Simulation summary

InAl$_3$As$_2$SbP (Pm), on the lattice of InGa3As2SbP by HISS => calculated band gap 1.62 eV
La$_2$CaAl (P4mm) by vdW-DF-C09 => calculated band gap 0.00 eV
GaAl$_5$P$_3$Sb$_3$ (Pmm2) by hybrid DFT (HSE06) => calculated band gap 0.78 eV
ZrTiZnIn (P4mm) by HISS => calculated band gap 0.00 eV
hexagonal YPdAl (P-62m) by HSEsol => calculated band gap 0.00 eV
LiBa$_2$AgP$_2$ (P$\bar{6}$m2), on the lattice of LiBa2AgAs2 by hybrid DFT (HSE06) => calculated band gap 1.30 eV
CaAlPO (P6$_3$mc), on the lattice of CaAlAsO by SOGGA11 => calculated band gap 2.26 eV
Ge$_3$Pb$_3$C$_2$ (Pmm2) by DFT-PBEsol => calculated band gap 0.00 eV
MnFe$_2$Si (Fm$\bar{3}$m), +3.6% shear strain between [110] and [001] by optB86b-vdW => calculated band gap 0.00 eV
TaAu (P4/mmm), on the lattice of TaPt by PBEsol+SOC => calculated band gap 0.00 eV
HfZrTi$_2$S$_8$ (P3m1), -1% uniaxial strain along [11-20] by HISS => calculated band gap 1.36 eV
Ga$_2$AlN$_2$P (P3m1) by DFT (LDA) => calculated band gap 0.00 eV
V$_2$S$_5$ (C2/c), on the lattice of Ta2S5 by PBEsol+DMFT => calculated band gap 0.00 eV
IrNiPb$_4$ (P4/mmm) by OFR2 => calculated band gap 0.00 eV
AlSiS$_3$ (P$\bar{3}$1m), on the lattice of InSiS3 by r2SCAN+D3(BJ) => calculated band gap 2.04 eV
InSnSb (F$\bar{4}$3m), on the lattice of AgSnSb by revTPSS => calculated band gap 0.00 eV
CuZn$_2$BS$_4$ (I$\bar{4}$) by vdW-DF-cx+U => calculated band gap 2.46 eV
MnFePtAl (F$\bar{4}$3m) by DFT (LDA) => calculated band gap 0.00 eV
ScAgW2O8 (I-4m2), at 7.5 GPa by rev-vdW-DF2 => calculated band gap 1.28 eV
ReB$_2$ (R$\bar{3}$m), +1.6% biaxial strain in the (10-10) plane by DFT (LDA) => calculated band gap 0.00 eV
Mg$_2$CdZnO$_4$ (I$\bar{4}$2m), +2.4% biaxial strain in the (001) plane, other dimensions held by hybrid DFT (HSE06) => calculated band gap 2.87 eV
BiS$_2$ (C2/c) by SCAN0 => calculated band gap 1.78 eV [expt.: BiS2 (C2/m): optical gap 1.1 eV (at an unstated temperature, by UV-Vis-NIR spectroscopy)]
Ti$_4$MoCu$_3$ (P4mm) by rMS-RPBEl => calculated band gap 0.00 eV
ZrO2 (Pca21) by DSH => calculated band gap 6.47 eV [expt.: ZrO2 (phase not stated): band gap 5.8 eV]